hexagonal GaN
functional: PBEsol
second-order elastic constant C44: 89.87 GPa
νH: 0.262
Vickers hardness (empirical model): 15.86 GPa
longitudinal wave speed cL in a polycrystal: 7.352 km/s
transverse acoustic velocity vT in polycrystalline form: 4.177 km/s
θD from the mean sound velocity: 611.6 K
experiment: C44 = 105 GPa (wurtzite), Poisson's ratio = 0.18 (single crystal, 298 K), Vickers hardness = 15.1 GPa, longitudinal speed of sound = 7.799 km/s (single crystal, average of measured single-crystal elastic constants), transverse speed of sound = 4.44 km/s (from the single-crystal elastic constants), Debye temperature = 608 K

ordered InTe0.375Se0.375S0.25 [P3m1]
functional: PET-OMat-S+D3(BJ) (machine-learned potential)
ΔHf: -0.4 eV per atom